* zinc lead sulfide (Zn₂PbS₃) (P3̄m1): MACE-MPA-0 (machine-learned potential) (remark: without LO-TO splitting) maximum zone-center phonon frequency (no LO-TO splitting) 268 cm^-1
* V-Mn-Al compound V₂Mn₃Al (Cmmm): DFT (r2SCAN) (remark: doubtful) formation enthalpy -0.33 eV per atom
* Pd-Ni-Sn compound PdNi₆Sn₄ (P3m1): MACE-MPA-0 (machine-learned potential) compression modulus 132 GPa
* magnesium mercury zinc sulfide (Mg₂HgZnS₄) (R3m), R3m ordering, 40% unlike pairs: DFT (PBEsol) calculated bandgap energy 1.06 eV
* strontium yttrium ruthenium oxide (Sr₂YRuO₆) (C2/m): DFT (r2SCAN) largest local spin magnetic moment μ_spin 2.092 μ_B, optical transition energy (median) 6.741 eV; vs experiment: Sr2YRuO6 (P21/c): ordered moment = 1.96 μB (powder, for Ru, neutron diffraction)
* scandium silver silicide (Sc₅Ag₄Si) (P4/mmm): r2SCAN+SOC (remark: doubtful: the average over energy may be far from the value at the Fermi level itself, and can even change the other way) density of states N(E) averaged over approximately E_F ± 0.2 eV 0.761 states/eV per atom
* potassium palladium sulfide (K₂PdS₂) (Cmc2₁): PET-OMat-S (machine-learned potential) atomic volume 25.6 Å^3/atom
* CsNiF3 (Pm-3m): DFT (r2SCAN) atomic volume 14.6 Å^3/atom; vs experiment: CsNiF3 (P63/mmc): volume = 17.60 Å³/atom (diffraction)
* C₂₈H₁₄O₆ (P2₁/c): PET-OMAD-S+D3(BJ) (machine-learned potential) atomic volume 9.6 Å^3/atom; vs experiment: volume = 10.24 Å³/atom (diffraction)
* Ga₅P₂As₂Sb (C2): M11 calculated lowest direct band-gap energy E_dir 5.543 eV
* La2PdAl (P4/mmm): DFT (LDA) (remark: doubtful: it includes the strain energy of another functional's geometry) formation enthalpy -0.44 eV per atom
* ordered Sn₂.₅Si₁.₅Pb (Imm2), at the lattice parameters of Sn₅Ge₂Si₃: vdW-DF2 density of states N(E) averaged over approximately E_F ± 0.2 eV 0.187 states/eV per atom